Calculated properties

GaAl2P2Sb (I-4m2) by HSE12 → theoretical minimum vertical band gap 2.002 eV
Ti2Sn3S7Se3 (P3m1), +1.5% uniaxial strain along [11-20] by LDA (remark: doubtful: the cells may differ in a second way, such as a distortion that only some of them made, so their differences needn't come from the stated change) → theoretical minimum vertical band gap 0.245 eV
rock-salt MgSe (Fm-3m), uniaxial strain ε = -2% along [111] by r²SCAN → theoretical minimum vertical band gap 3.355 eV [observed: unstrained MgSe (zincblende, F-43m): band gap = 4.0 eV]
B3 AlSb by HSEsol → theoretical minimum vertical band gap 2.126 eV [observed: smallest direct gap = 2.3 eV (zincblende, 0 K, at zone centre)]
RbNa2H3 (Immm) by r²SCAN → theoretical minimum vertical band gap 3.643 eV
SrCaNI (R-3m) by AM05 → theoretical minimum vertical band gap 2.118 eV
zinc-blende Si0.5Ge0.5, uniaxial strain ε = +1.5% along [110] by GGA-PBEsol → theoretical minimum vertical band gap 1.468 eV
MgGeP2O8 (C2/m), uniaxial strain ε = -2% along [001] by r2SCAN+D3(BJ) → theoretical minimum vertical band gap 4.447 eV
Na3ClBr2 (P-3m1) by r²SCAN → theoretical minimum vertical band gap 5.025 eV
Ga2AlSb3 (C2221) by evGW0@PBEsol → theoretical minimum vertical band gap 1.187 eV
ScAl3N4 (R3m), +1.5% biaxial strain in the (0001) plane, other dimensions held by HSE → theoretical minimum vertical band gap 4.453 eV
CaSn2Se3 (Immm), +0.75% shear strain between [001] and [010] by DD-RSH-CAM → theoretical minimum vertical band gap 0.876 eV
CuPt-ordered In0.5Al0.5P, (0001)-plane biaxial strain: -3%, cell clamped out of plane by DSH → theoretical minimum vertical band gap 2.651 eV [observed: In0.5Al0.5P (alloy, F-43m): smallest direct gap = 2.69 eV (film, 5 K)]
K2S2O5 (P2_1/m), -2.25% (001) biaxial strain by r²SCAN → theoretical minimum vertical band gap 3.901 eV
CaCd5P4 (P-3m1), fixed CaMg5P4 cell by HSE → theoretical minimum vertical band gap 1.283 eV
In4AlGaP2As4 (Cm), +0.75% biaxial strain in the (001) plane by r2SCAN+SOC → theoretical minimum vertical band gap 0.458 eV
CdBeSeTe (Pmm2) by revPBE0 → theoretical minimum vertical band gap 2.586 eV
ferroelectric NaNO2, external pressure of 2.5 GPa by GGA-PBEsol → theoretical minimum vertical band gap 2.484 eV [observed: NaNO2 (Imm2) at ambient pressure: optical gap = 3.22 eV (77 K, optical absorption onset)]
SrSnN2 (I-42d) by HSE → theoretical minimum vertical band gap 2.260 eV
ordered CuBr0.5I0.5 (P4_2cm) by PBEsol+D3(BJ) → theoretical minimum vertical band gap 1.622 eV
SrPdH6 (R-3m) by OFR2 → theoretical minimum vertical band gap 2.638 eV
Pb2SnS3 (Immm) by HSE → theoretical minimum vertical band gap 0.369 eV
Cd2SiTe4 (I-42m) by DD-r2SCANH → theoretical minimum vertical band gap 2.712 eV
TiSiC2 (R3m), under uniaxial strain of +1% in the [0001] direction, other dimensions fixed by HSE → theoretical minimum vertical band gap 2.163 eV
Na3PTe4 (I-43m) by SCAN (remark: doubtful: the gap is so narrow that the bands may be crossed or inverted) → theoretical minimum vertical band gap 0.053 eV
SnPbAuI7 (P1) by HSE → theoretical minimum vertical band gap 1.437 eV
AgInTe2 (I-42d), +2.25% uniaxial strain along [110] by r²SCAN → theoretical minimum vertical band gap 0.523 eV [observed: unstrained AgInTe2 (I-42d): smallest direct gap = 1.12 eV (300 K, absorption)]
ordered Ga0.5Al0.5As0.5Sb0.5 (R3m), -3% (0001) biaxial strain by N12-SX → theoretical minimum vertical band gap 0.378 eV
Hf2SnS2Se4 (P3m1), uniaxial strain ε = -1% along [11-20] by DD-r2SCANH+SOC → theoretical minimum vertical band gap 2.058 eV
CdSe (P3_121) by HISS (remark: doubtful) → theoretical minimum vertical band gap 1.622 eV [observed: CdSe (P63mc): band gap = 1.7 eV (bulk)]
Ca3Al2As4 (C2/c), -2.4% (010) biaxial strain by HSE → theoretical minimum vertical band gap 1.603 eV, E_strain 10.58 meV atom⁻¹, mean in-plane normal stress in the tension-positive convention -3.069 GPa
Sr2GeO4 (I4/mmm), +0.5% (001) biaxial strain by HSEsol → theoretical minimum vertical band gap 4.816 eV